According to DFT (r2SCAN), TaVGe (P4/nmm, #129) has a volume per atom of 15.2 Å³/atom.
According to BLYP, CrWPt8Pd2 (Fmmm, #69) (remark: doubtful: it includes the strain energy of another functional's geometry) has a formation energy per atom of -0.11 eV/atom.
At the DFT (r2SCAN) level, Ca3PIBr2 (P4/mmm, #123) shows a lowest optical phonon frequency at Γ (imaginary shown as negative) of 13.72 cm-1, an average high-frequency dielectric constant of 4.701 and a zero-frequency electronic refractive index (directional average) of 2.168.
According to PBEsol+U, MgHfO3 (R32, #155) has a calculated band gap of 3.90 eV.
At the evGW0@r2SCAN level, fluorite-type MgF2 (Fm-3m) shows a calculated lowest direct band-gap energy E_dir of 12.00 eV. When MgF2 (P42/mnm) is measured, the band gap is 12.4 eV (reflectance).
At the r2SCAN+SOC level, Cs3Sc2AlSb3H3 (R3, #146) shows a volume per atom of 32.2 Å³/atom.
According to MACE-MPA-0 (machine-learned potential), HfTaB4 (Immm, #71) (remark: without LO-TO splitting) has a highest optical phonon frequency at Γ of 761 cm-1.
According to PET-MAD-S 1.6 (machine-learned potential), Al4BAs5 (R3m, #160) has a lowest optical phonon frequency at Γ (imaginary shown as negative) of 55.41 cm-1.
According to DFT (LDA), C54 TiGe2 (Fddd, #70) (remark: without LO-TO splitting) has a highest optical phonon frequency at Γ of 322 cm-1.
At the DFT (PBEsol) level, BiTaSe4 (I41/a, #88) shows an electron effective mass of 0.44 m_e.
At the DFT (r2SCAN) level, Rb2GaAlO4 (I-4) shows an electron effective mass of 0.39 m_e.
At the PET-OMAD-S (machine-learned potential) level, Na2BaSnCl6 (R3, #146) (on the lattice of Na2SrSnCl6) (remark: without LO-TO splitting) shows a highest optical phonon frequency at Γ of 214 cm-1.
At the DFT (LDA) level, NiSn (P63/mmc, #194) shows a density of states N(E) averaged over approximately E_F ± 0.2 eV of 0.509 states/eV per atom and an average Fermi velocity of 7.083 10⁵ m/s.
At the r2SCAN+D4 level, Cd2SiTe4 (I-42m, #121) shows a calculated band gap of 1.94 eV.
At the r2SCAN+D3(BJ) level, Ba3SrTa2O9 (P63/m, #176) shows a volume per atom of 16.3 Å³/atom. When Ba3SrTa2O9 (P63/m) is measured, the volume is 16.35 Å³/atom (diffraction).
According to DFT (PBEsol), In2TaNbO8 (P2, #3) (+0.75% biaxial strain in the (010) plane) (remark: without LO-TO splitting) has a highest optical phonon frequency at Γ of 790 cm-1.
At the OFR2 level, Ca3WO6 (C2/m, #12) shows a volume per atom of 13.0 Å³/atom. Experiment gives Ca3WO6 (P21/c) a volume of 12.91 Å³/atom (diffraction).
At the DFT (LDA) level, Zn3S2Se (R3m, #160) (+3% biaxial strain in the (0001) plane) shows a calculated lowest direct band-gap energy E_dir of 1.689 eV.
At the DFT (r2SCAN) level, Cu4ZrS4 (I-42m, #121) (+0.8% biaxial strain in the (110) plane) (remark: without LO-TO splitting) shows a highest optical phonon frequency at Γ of 422 cm-1.
At the hybrid DFT (HSE06) level, ordered ZnSe0.5Te0.5 (P-4m2, #115) shows a calculated lowest direct band-gap energy E_dir of 1.958 eV. Measurements on ZnSe0.5Te0.5 (alloy, F-43m) find a band gap of 2.3 eV.
According to PET-OMat-S (machine-learned potential), CoTe5 (P2/m) (at 3 GPa) has a volume per atom of 27.1 Å³/atom.
At the rigid-ion Morse (force field) level, SrZnO2 (R-3m) (remark: doubtful: it relaxed to a cell whose proportions differ from the given one's by over 8%) shows a lowest optical phonon frequency at Γ (imaginary shown as negative) of -81.83 cm-1.
According to rVV10, GeSe (P-1, #2) has a density of states N(E) averaged over approximately E_F ± 0.4 eV of 0.147 states/eV per atom and a highest zone-center phonon frequency of the computed cell of 267.3 cm-1.
At the DFT (PBEsol) level, InAl3AsBi3 (Amm2, #38) shows a polycrystalline shear modulus in the Voigt-Reuss-Hill approximation of 22.35 GPa, an E_VRH of 57.65 GPa, a VRH Poisson's ratio of 0.290, a speed of sound (longitudinal, polycrystalline) of 3.539 km/s, an isotropic aggregate V_S of 1.925 km/s and a θ_D^el of 203.8 K.